How well do first-principles methods describe Dy2Ru3Ge5 (P4/mnc)?

Volume
- expt.: 17.01 Å³/atom (298 K, diffraction)
- calculated, r2SCAN meta-GGA: 17.18 Å³/atom